Simulation summary

[r2SCAN meta-GGA] monoclinic CsKWO₂F₄ (Cm, monoclinic), +1.5% biaxial strain in the (001) plane: calculated band gap = 3.4 eV
[DFT-LDA] In5GaP4Sb2 (C222): calculated band gap = 0.0 eV
[GGA-PBEsol] orthorhombic Au₃In (Pmmn, orthorhombic), -1.5% biaxial strain in the (001) plane: calculated band gap = 0.0 eV
[PBEsol+DMFT] ScPtCo4 (F-43m): calculated band gap = 0.0 eV
[DD-RSH-CAM] tetragonal ordered CdS₀.₆Se₀.₄ (I4̄m2, tetragonal), +2% uniaxial strain along [001], other dimensions held: calculated band gap = 2.1 eV
[r2SCAN+D3(BJ)-ATM] orthorhombic Sn₂OFBr (Cmme, orthorhombic) (remark: doubtful: the cell's symmetry or starting geometry may have kept it from a lower structure): calculated band gap = 1.9 eV
[HSEsol+SOC] La2AgAuIn2Ga4 (C2), +0.8% biaxial strain in the (001) plane: calculated band gap = 0.0 eV
[DFT-LDA] monoclinic SrCaPtAg (C2, monoclinic): calculated band gap = 0.0 eV
[mBEEF] orthorhombic Ca₂CuO₃ (Immm, orthorhombic), +1.5% uniaxial strain along [001], other dimensions held: calculated band gap = 0.0 eV; vs lab value: unstrained Ca2CuO3 (Immm): band gap = 1.7 eV (electron spectroscopy)
[HSE12s] trigonal Ba₃SrTa₂O₉ (P3̄m1, trigonal): calculated band gap = 5.2 eV
[HISS] cubic ordered Mg₀.₅Zn₀.₅Lu (Fm3̄m, cubic): calculated band gap = 0.0 eV
[GW (G0W0@PBE)] monoclinic CaPb₂WO₆ (C2/m, monoclinic): calculated band gap = 2.7 eV
[HSE06 hybrid DFT] cubic Be₂RuH₆ (Fm3̄m, cubic): calculated band gap = 3.3 eV
[HLE16] tetragonal Ba₂In₂O₅ (I4̄2m, tetragonal): calculated band gap = 2.5 eV; vs lab value: Ba2In2O5 (Ima2): optical gap = 2.94 eV (at an unstated temperature, by diffuse reflectance spectroscopy, on a polycrystal)
[HSE06 hybrid DFT] tetragonal LaAuInGe₂ (I4̄m2, tetragonal), on the lattice of LaAuAgGe2: calculated band gap = 0.0 eV
[SCAN] tetragonal B₂PAs (I4̄2d, tetragonal): calculated band gap = 1.4 eV